CuHf2Sb3 (P-4m2): theory against experiment

Lattice constant a
- calculated, PBE: 3.92 Å
- calculated, r2SCAN: 3.904 Å
- lab: 3.922 Å (diffraction)

Volume
- calculated, vdW-DF-cx: 21.57 Å³/atom
- calculated, MACE-MPA-0 (machine-learned potential): 21.53 Å³/atom
- calculated, HSE06: 21.71 Å³/atom
- calculated, PET-OMat-S (machine-learned potential): 21.88 Å³/atom
- calculated, OFR2: 21.22 Å³/atom
- calculated, PET-OMAD-S (machine-learned potential): 21.1 Å³/atom
- calculated, r²SCAN-L: 21.81 Å³/atom
- calculated, rev-vdW-DF2: 22.2 Å³/atom
- calculated, PBE: 21.99 Å³/atom
- calculated, r2SCAN: 21.71 Å³/atom
- calculated, PBEsol: 21.06 Å³/atom
- calculated, SOGGA: 20.8 Å³/atom
- calculated, r²SCAN+rVV10: 21.43 Å³/atom
- calculated, LDA: 20.51 Å³/atom
- lab: 22.03 Å³/atom (diffraction)

Lattice constant c
- calculated, r2SCAN: 8.543 Å
- calculated, PBE: 8.569 Å
- lab: 8.595 Å (diffraction)